1. PbSb2O6-type CaSb2O6, +2.4% isotropic strain within the (10-10) plane: PBE m_h* (harmonic average over directions) 3.576 m₀
2. wurtzite CdO, +1% isotropic strain within the (11-20) plane: PBE V/N 17.2 Å³/atom [measured: unstrained CdO (Fm-3m): volume 12.94 Å³/atom (diffraction)]
3. In3Sc2YN6 in Cm: MACE-MPA-0 (machine-learned potential) lowest ω_opt(Γ) (< 0 if imaginary) 84.53 cm-1
4. VKSO6 in P212121: PET-OMAD-S (machine-learned potential) V/N 14.2 Å³/atom
5. AlB5N3As3 in Cm: PET-OMAD-S (machine-learned potential) (remark: without LO-TO splitting) highest optical phonon frequency at Γ 905 cm-1
6. Cu2Cd3P10 in R3m, -1% uniaxial strain along [1-100]: PBE V/N 19.8 Å³/atom
7. GaIn2As2Sb in Imm2: LDA V/N 27.6 Å³/atom
8. NbLiO3 in Amm2: MACE-MPA-0 (machine-learned potential) V/N 13.1 Å³/atom [measured: NbLiO3 (R3c): volume 10.55 Å³/atom (diffraction)]
9. GeSi3 in P2/m, +0.8% isotropic strain within the (001) plane: PET-MAD-S 1.6 (machine-learned potential) V/N 21.0 Å³/atom
10. Al2SeS, sheet: HSEsol ionization energy 6.59 eV
11. rock-salt LiH, [110] axis strained uniaxially by +3%: GW (G₀W₀@PBE) calculated lowest direct bandgap 4.803 eV
12. WTiO5 in Pmn21, +1.5% isotropic strain within the (100) plane: PET-OMat-S (machine-learned potential) strain energy 5.067 meV/atom, ⟨σ_∥⟩ (tension positive) 3.695 GPa